DFT results

We ran r²SCAN on rhombohedral GeSn$_{6}$C in R3m (at 8 GPa) and found that its volume per atom is 25.9 Å^3/atom.
We ran r²SCAN on h-TiAl$_{2}$ (+1.5% biaxial strain parallel to (100)) and found that its volume per atom is 16.0 Å^3/atom. In the lab, unstrained TiAl2 (Cmmm) shows a volume of 16.09 Å³/atom (diffraction).
We ran SOGGA on hexagonal Fe$_{3}$As in P6$_{3}$/mmc (ferromagnetic alignment) and found that its volume per atom is 11.4 Å^3/atom.
We ran PBEsol on tetragonal MnCoFe$_{2}$ in P4/mmm (under uniaxial strain of +0.75% in the [001] direction) and found that its volume per atom is 10.8 Å^3/atom.
We ran TM on tetragonal Fe₂USi₂ in I4/mmm (+1.5% isotropic strain within the (001) plane) (remark: doubtful) and found that its volume per atom is 14.3 Å^3/atom.
When rhombohedral CsHgN$_{3}$O$_{6}$ in R3 is calculated with PET-OMat-S (machine-learned potential), the volume per atom is 16.8 Å^3/atom.
We ran HSE06 on tetragonal MoZn in I4/mmm (-1% biaxial strain parallel to (100)) and found that its volume per atom is 14.7 Å^3/atom.
We ran MACE-MPA-0 (machine-learned potential) on orthorhombic Li$_{2}$Al in Cmcm and found that its volume per atom is 16.5 Å^3/atom.
When germanium disulfide-II is calculated with r²SCAN, the volume per atom is 24.2 Å^3/atom. Experiment gives it a volume of 22.88 Å³/atom (diffraction).
When trigonal Ag$_{8}$CuBi$_{3}$ in P3m1 is calculated with HSE06, the volume per atom is 21.2 Å^3/atom.
We ran r²SCAN on rhombohedral ScBiS$_{3}$ in R3c (+2% biaxial strain parallel to (0001)) and found that its volume per atom is 24.5 Å^3/atom.
When hexagonal Sc$_{4}$C$_{2}$SbAs in P$\bar{6}$m2 (-1% biaxial strain parallel to (11$\bar{2}$0)) is calculated with PET-MAD-S 1.6 (machine-learned potential), the volume per atom is 17.0 Å^3/atom.